B2 ZrRu by DFT (PBEsol) -> cell volume per atom 17 Å³ per atom; vs observed: volume 17.16 Å³/atom (diffraction)